Q: What does revPBE give for ScInN₂ [P3m1] ((1,1) superlattice) (remark: doubtful)?
A: The harmonic mean of the directional hole effective masses is 0.597 mₑ.

Q: What does HSEsol give for a sheet of SnZnTe2 (two layers, turned 180°, Te over Te)?
A: The calculated E_g^dir is 1.057 eV.

Q: What does MACE-MPA-0 (machine-learned potential) give for Na2TaNbO6 [R3]?
A: The VRH shear modulus G is 57.66 GPa, the VRH-averaged elastic modulus E is 147.4 GPa, the elastic constant C11 is 208.4 GPa, the elastic constant C12 is 68.79 GPa, the elastic constant C13 is 64.16 GPa and the elastic constant C33 is 186.7 GPa.

Task: estimate the PET-OMat-S (machine-learned potential) result for hexagonal Na₃P.
Answer: mean atomic volume 23.6 Å³/atom
When Na3P (P63/mmc) is measured, the volume is 23.32 Å³/atom (165 K, diffraction).

Q: What does HSE06 hybrid DFT give for an isolated sheet of WSSe (bilayer, parallel stacking, S above a hollow site) (remark: doubtful)?
A: The EA is 3.14 eV.

Task: estimate the DFT (PBE) result for CoCuAs₂P₂ [P1] ((4,4) superlattice).
Answer: mean atomic volume 16.1 Å³/atom

Q: What does PBE0@PBE give for BaSrZr₂O₆ [P4/mmm]?
A: The calculated band-gap energy is 5.77 eV.

Task: estimate the PBE+D3 result for an isolated sheet of AuInSe₂ (remark: doubtful).
Answer: work function Φ 4.26 eV

Task: estimate the RPBE result for PdRuFe₄ [Cmmm] ((1,1) superlattice).
Answer: DOS near E_F (about ±0.4 eV) 0.919 states/eV per atom, spin polarization near the Fermi level -17.23 % and highest spin magnetic moment among all atomic sites 2.806 μB

Task: estimate the r2SCAN meta-GGA result for HfTiTaNbN₄ [P2/m] ((1,1) superlattice).
Answer: theoretical density 10.85 g/cm3, mean NN distance 2.188 Å, lattice parameter a 5.360 Å, lattice parameter b 3.103 Å, c 5.428 Å and lattice angle β of the conventional cell 109.4 °

Task: estimate the HSE06 hybrid DFT result for an isolated sheet of Bi₂Te₃ (bilayer, parallel stacking, Te above subsurface Te).
Answer: calculated E_g^dir 0.901 eV

Task: estimate the PW91 result for fcc Ag.
Answer: mean atomic volume 17.9 Å³/atom
Experiment gives it a volume of 17.05 Å³/atom (293 K, diffraction).

Task: estimate the WC result for Ti2AgLi [P4mm].
Answer: DOS near E_F (about ±0.4 eV) 0.626 states/eV per atom

Q: What does PBE+D3 give for InAlAs₂ [R3m]?
A: The calculated band-gap energy is 0.36 eV.

Q: What does r2SCAN meta-GGA give for PbCdSeTe [R3m]?
A: The enthalpy of formation is -0.54 eV/atom.

Task: estimate the HSE06 hybrid DFT result for an isolated sheet of BiSbSeTe₂ (bilayer, parallel stacking, Te over Se).
Answer: calculated band-gap energy 0.69 eV

Q: What does HSE06 hybrid DFT give for an isolated sheet of BiSbSe₃ (180°-twisted bilayer, Se-on-Sb stacking)?
A: The calculated band-gap energy is 0.85 eV.

Task: estimate the DFT-LDA result for an isolated sheet of InTe (2L, parallel orientation, Te eclipsing Te).
Answer: EA 4.14 eV

Task: estimate the vdW-DF-cx result for an isolated sheet of InGaTe₂ (bilayer, parallel stacking, Te over Ga) (remark: doubtful).
Answer: ionization potential (IP) 4.87 eV

Task: estimate the MACE-MPA-0 (machine-learned potential) result for CoPt₂Cu₃ [P3m1].
Answer: elastic constant C44 56.63 GPa, frequency of the highest optical mode at Γ in the computed cell 236.8 1/cm, Poisson's ratio (Hill) 0.329, longitudinal acoustic velocity (polycrystalline average) 4.579 km/s, S-wave velocity of the polycrystalline material 2.311 km/s and Debye characteristic temperature from elastic data 324.7 K

Q: What does DFT (PBE) give for WMoN₂ [P6₃/mmc]?
A: The DOS near E_F (about ±0.4 eV) is 0.363 states/eV per atom.

Q: What does rev-vdW-DF2 give for an isolated sheet of GaS?
A: The ionization potential (IP) is 6.45 eV.

Task: estimate the AM05 result for CuPt-ordered In2AsSb [R3m].
Answer: DOS near E_F (about ±0.4 eV) 0.071 states/eV per atom

Q: What does HSE06 hybrid DFT give for an isolated sheet of Ga₂TeSe (bilayer, parallel stacking, Te over Ga) (remark: doubtful)?
A: The EA is 4.24 eV.